TiHf2NbO8 (P2), -0.75% uniaxial strain along [010] by r2SCAN meta-GGA => maximum spin magnetic moment on a single atom 0.523 μB
Cr2S3 (#148), keeping the Cr2Se3 lattice by GGA-PBE => maximum spin magnetic moment on a single atom 2.965 μB; vs experiment: unstrained Cr2S3 (β, R-3): ordered moment = 1.72 μB (for Cr, 4.2 K, Cr I site)
CdNi2Br6, two-dimensional (2D) nanosheet, uniaxial ΔL/L_0 = -1% along the in-plane direction orthogonal to a shortest lattice vector by GGA-PBEsol => maximum spin magnetic moment on a single atom 1.339 μB, strain energy 0.596 meV per atom, σ_2D (uniaxial, tensile positive) -0.399 N/m
NaFeF3 (Cmcm), spins alternating (010) planes by PW91 => maximum spin magnetic moment on a single atom 3.680 μB; vs experiment: NaFeF3 (Pnma): ordered moment = 4.246 μB (for Fe, 2 K, neutron powder diffraction)